Crystal, Space group, Case, Method, Result, lab value
Be2GeSiP4, I-4, -, MACE-MPA-0 (machine-learned potential), atomic volume 17.2 Å3/atom, -
alpha-titanium, -, -2% uniaxial strain along [0001], spline MEAM (force field), atomic volume 17.2 Å3/atom, unstrained Ti (P63/mmc): volume = 17.66 Å³/atom (diffraction)
LiNbF6, Fm-3m, -, PBE0, theoretical lowest direct bandgap 8.309 eV, -
scandium gallium nitride (ScGaN2), P2/m, +1.2% biaxial strain in the (100) plane, DFT-HSE06, theoretical bandgap 2.39 eV, -